Mo3HfC2N2 (space group C2/m)
functional: HISS
theoretical energy gap: 0.0 eV

lead selenide (PbSe2) (space group Pbcn)
functional: r2SCAN
average volume per atom: 31 Å3/atom

LaAgGa (space group P63/mmc)
functional: PBEsol
second-order elastic constant C33: 48.58 GPa
second-order elastic constant C44: 26.92 GPa
Voigt-Reuss-Hill Poisson ratio ν_VRH: 0.303
longitudinal wave speed cL in a polycrystal: 3.556 km/s
isotropic aggregate VS: 1.889 km/s
Debye characteristic temperature from elastic data: 221.7 K

Co-Al compound Co2Al3 (space group P-3m1)
functional: r2SCAN
ΔHf: -0.4 eV atom⁻¹

Pd-In compound PdIn (space group Pm-3m), (111) biaxial strain, ε = +1.5%
functional: r2SCAN
density of states within about 0.2 eV of the Fermi energy: 0.325 states/eV per atom
average Fermi velocity: 10.81 10⁵ m/s
average in-plane stress (σxx + σyy)/2 (tensile > 0): 2.963 GPa

Ta2WN3 (space group P3), -4.5% biaxial strain in the (0001) plane, other dimensions held
functional: vdW-DF-cx
theoretical energy gap: 0.0 eV

SnGe4Te5 (space group Cm)
functional: PBE0@PBE
remark: doubtful
theoretical minimum direct energy gap: 0.963 eV

Mg-Ti-Co compound MgTi4Co5 (space group P4/mmm)
functional: SevenNet-0 (machine-learned potential)
second-order elastic constant C44: 49.65 GPa
Voigt-Reuss-Hill Poisson ratio ν_VRH: 0.386
longitudinal wave speed cL in a polycrystal: 5.586 km/s
isotropic aggregate VS: 2.404 km/s
Debye characteristic temperature from elastic data: 338.3 K

palladium gold antimonide (PdAuSb2) (space group P-3m1)
functional: r2SCAN
length of lattice vector a: 4.286 Å
lattice parameter c: 5.582 Å
volumetric mass density: 10.23 g cm⁻³
average distance from each atom to its closest neighbor: 2.775 Å
minimum first-shell coordination distance d_min of Sb: 2.769 Å
maximum first-shell bond length around antimony: 2.918 Å

TbBa2SbO6 (space group Fm-3m)
functional: r2SCAN
magnetic moment: 0.6 μ_B/atom

Ti-Zn-Rh compound Ti2Zn3Rh3 (space group R-3m)
functional: rMS-RPBEl
theoretical energy gap: 0.0 eV

thortveitite-type V2Zn2O7, (001) biaxial strain, ε = -3%
functional: HSE06
theoretical energy gap: 3.8 eV

Ti-Ir-Co-Cu compound TiIrCoCu (space group F-43m)
functional: MACE-MPA-0 (machine-learned potential)
remark: without LO-TO splitting
highest-frequency Γ mode without LO–TO splitting: 216 cm-1

NbTl2O3F (space group I4mm), -1.5% [100] uniaxial strain
functional: LAK
theoretical minimum direct energy gap: 3.198 eV

CsIBr2 (space group P63/mmc)
functional: WC
ΔHf: -1.3 eV atom⁻¹

strontium iridium platinum silicide (Sr2IrPtSi2) (space group P-4m2)
functional: LDA
density of states within about 0.2 eV of the Fermi energy: 0.335 states/eV per atom

vanadium cobalt nickel silicide (V3CoNi2Si3) (space group P3m1)
functional: r2SCAN
ΔHf: -0.1 eV atom⁻¹

Ta-Pd-Ni compound TaPd2Ni (space group I4/mmm)
functional: r2SCAN
second-order elastic constant C13: 176.5 GPa
second-order elastic constant C33: 352.4 GPa
second-order elastic constant C44: 116.9 GPa
Voigt-Reuss-Hill Poisson ratio ν_VRH: 0.317
longitudinal wave speed cL in a polycrystal: 5.254 km/s
isotropic aggregate VS: 2.721 km/s

cobalt gallium germanide (CoGaGe) (space group P4/nmm), (001) biaxial strain, ε = +1.2%
functional: rSCAN
magnetic moment: 0.2 μ_B/atom

Pd2Cu3Ni2 (space group R3m)
functional: SevenNet-0 (machine-learned potential)
remark: without LO-TO splitting
highest-frequency Γ mode without LO–TO splitting: 265 cm-1

wurtzite-derived β-GaCuO2, -0.8% [001] uniaxial strain
functional: PBEsol
strong optical absorption onset E_onset at 10 μm⁻¹: 1.906 eV
reflectance (589 nm): 19.80 %
n(589 nm): 2.428
extinction coefficient κ (λ = 589 nm): 0.599
n(193 nm): 1.853
extinction coefficient κ (λ = 193 nm): 0.792

α-NbO2 (space group I4_1/a)
functional: MACE-MPA-0 (machine-learned potential)
average volume per atom: 12 Å3/atom
measured: volume = 11.71 Å³/atom (diffraction)

Sn8TlAlZn6Ba4 (space group I-42m)
functional: HSE06
theoretical energy gap: 0.0 eV

Br (space group Cmce)
functional: DD-PBE0
theoretical minimum direct energy gap: 2.417 eV